Computed values

## AlN (P-6m2), under an applied pressure of 3 GPa
DFT-PBE results
mass per unit volume: 3.828 g/cc
mean nearest-neighbour distance: 2.077 Å
shortest Al nearest-neighbor distance: 2.077 Å
expt.: AlN (phase not stated) at ambient pressure: density = 3.26 g/cm³ (298 K, hexagonal)

## In2S3, sheet
SCAN results
theoretical lowest direct band-gap energy E_dir: 1.528 eV

## TiSiO4 (Cmmm)
PBEsol+U results
theoretical electronic band gap: 1.38 eV

## zinc-blende AlAs (F-43m), -3% biaxial strain in the (001) plane
GFN1-xTB (tight binding) results
lowest ω_opt(Γ) (< 0 if imaginary): 350.8 cm⁻¹

## spinel TiS2
DFT-PBE results
lowest ω_opt(Γ) (< 0 if imaginary): -67.53 cm⁻¹

## HfSnO4 (Pmma)
DFT-r2SCAN results
volume: 20.3 Å³ per atom

## white tin (Sn)
LAK results
volume: 30.0 Å³ per atom
expt.: volume = 27.05 Å³/atom (diffraction)

## Zr2W3N5 (I4/mmm), fixed Zr2Nb3N5 cell
AM05 results
electronic DOS in a window of about ±0.2 eV centered on the Fermi energy: 0.580 states/eV per atom